Calculated properties

With optB88-vdW, we obtain for SnPb2CGe2 (I-4m2) a formation energy of 0.67 eV/atom. With WC, we obtain for tetragonal Sc₂TiInO (P4/mmm) (remark: doubtful: it includes the strain energy of another functional's geometry) a formation energy of -1.44 eV/atom. Calculations on Ga5AlP4As2 (P3m1) (+2% uniaxial strain along [11-20]) with PET-OMat-S (machine-learned potential) (remark: without LO-TO splitting) yield a highest zone-center phonon of 427 cm-1. With hybrid DFT (HSE06), we obtain for MgY2F8 (C2/m) (+3% uniaxial strain along [010]) a computed smallest direct gap of 9.497 eV. With BEEF-vdW, we obtain for monoclinic Mg₂ScWO₆ (C2/m) a computed band gap of 0.00 eV. With HISS, we obtain for SiP (R3m) a computed smallest direct gap of 3.025 eV. When SiP (Cmc21) is measured, the band gap is 1.71 eV. With DFT (r2SCAN), we obtain for monoclinic LaAlSeS (Pm) (-1.6% biaxial strain in the (001) plane) an energy relative to the unstrained cell of 4.755 meV/atom and a mean in-plane stress, positive in tension of -2.031 GPa. Calculations on cubic ordered Mg₀.₂₅Zn₀.₇₅S (P4̄3m) with GW (G0W0@r2SCAN) yield a computed band gap of 3.90 eV. When Mg0.25Zn0.75S (alloy, P63mc) is measured, the band gap is 3.95 eV (film, 300 K, optical transmission).